Compound & Space group & Case & observed & Functional & Result \\
\hline
cadmium magnesium selenide (Cd2MgSe3) & No. 71 & - & - & GGA-PBEsol & energy of formation -0.71 eV/atom \\
brownmillerite Sr2In2O5 & Ima2 & -1.5% uniaxial strain along [010], other dimensions held & - & SevenNet-0 (machine-learned potential) & energy relative to the unstrained cell 1.973 meV/atom; uniaxial stress, positive in tension -2.628 GPa \\
barium manganese arsenide (BaMnAs) & No. 129 & - & - & LDA (VWN) & net moment 0.60 μB/atom \\
ilmenite nickel titanate & No. 148 & -2% [0001] uniaxial strain & unstrained NiTiO3 (R-3): saturation moment per atom 0.446 μB (in a saturating field, 1.5 K, pulsed-field magnetisation) & vdW-DF2 & net moment 0.40 μB/atom \\